1. rutile-type FeF2: vdW-DF2 lattice constant a 4.772 Å, lattice constant c 3.413 Å; vs measured: a = 4.694, c = 3.31 Å (diffraction)
2. szomolnokite (FeSO4·H2O) (C2/c): optB86b-vdW volume 10.1 Å³/atom; vs measured: volume 10.12 Å³/atom (193 K, diffraction)
3. AgAuTe4 (P2/c): vdW-DF-cx lattice constant a 8.863 Å, lattice constant b 4.370 Å, lattice constant c 10.169 Å, cell angle β 124.43 degrees; vs measured: b = 4.478 Å (X-ray structure refinement, on the paper's own axes)
4. KAsSe2 (Cc, #9): SCAN volume 31.4 Å³/atom; vs measured: KAsSe2 (P1): volume 30.79 Å³/atom (diffraction)